First-principles data

Compound; Symmetry; Method; Cell volume per atom [Å^3/atom]; lab value
HgSn12Se24; R-3; DFT (PBEsol); 26.7; -
NaHf3N4; No. 194; r2SCAN meta-GGA; 12.4; -
NaWO3; No. 127; r2SCAN meta-GGA; 11.5; NaWO3 (Pm-3m): volume = 11.50 Å³/atom (diffraction)
LiCdInS3; C2/m; HSE06+D3; 22.2; -
Zr3Ta3N; No. 227; r2SCAN meta-GGA; 18.0; -
Gd3InO6; R-3; r2SCAN meta-GGA; 15.1; -
La11AuNb4O28; No. 1; HSE06 hybrid DFT; 14.9; -
Pb2MnO6; P42/mnm; r2SCAN+U; 12.3; -
Cu5In2Al3O10; No. 12; HSE06 hybrid DFT; 11.4; -
Tl2ZnB2O5; No. 5; r2SCAN meta-GGA; 16.3; -
LiB8N8; No. 156; r2SCAN+D4; 8.6; -
Ba3SnSi2O8; No. 5; r2SCAN meta-GGA; 16.0; -
Mg2Al2Se5; R-3m; r2SCAN+rVV10; 23.1; -
KLiMnAs2O6; No. 4; r2SCAN+U; 16.1; -
RbAg2VO4; No. 121; r2SCAN+rVV10; 15.5; -
Mg4Cd4Zn7GeSe16; No. 81; HSEsol; 25.0; -